[GGA-PBEsol] 1T-HfS2 in P-3m1, +1.5% shear strain between [1-100] and [0001]: computed smallest direct gap = 1.674 eV
[GLLB-SC] NaBiF6 (sodium hexafluorobismuthate) in Fm-3m (remark: doubtful: the pseudopotential, basis or grid may have caused an error): mean electron effective mass = 5.26 m_e
[GGA-PBEsol] RuCoNiSi6 in P3m1, +2% axial strain in the [1-100] direction: lattice constant a = 3.869 Å, lattice constant c = 9.491 Å, density = 5.310 g/cm³, mean distance to the nearest neighbour = 2.316 Å, shortest distance from Co to its first shell of neighbours = 2.257 Å, longest distance from Co to its first shell of neighbours = 2.367 Å
[GGA-PBE] VW3Se6Te2 in Pm (remark: doubtful): density of states within about 0.4 eV of the Fermi level = 0.288 states/eV per atom
[GGA-PBEsol] ordered Mg0.5Zn0.5O in P3m1, under biaxial strain of -1.5% in the (0001) plane: strain normal to the (0001) plane = 1.124 %
[GGA-PBEsol] Fe4B3 in C2/c: net magnetic moment = 0.88 μB/atom
[LDA] NbN in Fm-3m: lattice constant a = 4.358 Å, density = 8.583 g/cm³, mean distance to the nearest neighbour = 2.179 Å; vs measured: a = 4.392 Å (fcc, stoichiometric), density = 8.4 g/cm³ (NaCl type)
[WC] MnFe2Al in I4/mmm, biaxially strained by +2% in the (100) plane, cell otherwise fixed: net magnetic moment = 0.00 μB/atom; vs measured: unstrained MnFe2Al (L2_1, Fm-3m): saturation moment per atom = 0.395 μB
[GGA-PBEsol] ordered Ge0.5Si0.5O2 in C2, +1.5% axial strain in the [001] direction: mean electron effective mass = 0.61 m_e
[GGA-PBE] CuInSSe in R3m, +1% uniaxial strain along [11-20]: energy relative to the unstrained cell = 0.388 meV/atom, uniaxial stress, positive in tension = 0.647 GPa
[GGA-PBEsol] SrZn2N2 in P-3m1: computed smallest direct gap = 0.618 eV; vs measured: band gap = 1.6 eV (powder)
[MACE-MPA-0 (machine-learned potential)] delta2-molybdenum mononitride, [1-100] axis strained by +3%, remaining dimensions unchanged: energy relative to the unstrained cell = 16.65 meV/atom, uniaxial stress, positive in tension = 16.92 GPa
[rigid-ion Morse (force field)] CaZn3O4 in Amm2: volume = 13.3 Å³/atom
[TPSS] Si4GeCSn2 in Cm, under biaxial strain of +1.5% in the (001) plane: volume = 21.5 Å³/atom
[GGA-PBEsol] Pd2Au3Cu2Si3 in P2/m, [010] axis strained by +1.6%, remaining dimensions unchanged (remark: doubtful: the k-mesh, or the interpolation on it, may be too coarse): density of states within about 0.2 eV of the Fermi level = 0.326 states/eV per atom
[GGA-PBEsol] tetragonal cesium superoxide, under biaxial strain of -2% in the (001) plane: density of states within about 0.2 eV of the Fermi level = 2.162 states/eV per atom, mean Fermi velocity = 1.055 10⁵ m/s, energy relative to the unstrained cell = 3.513 meV/atom, mean in-plane stress, positive in tension = -1.300 GPa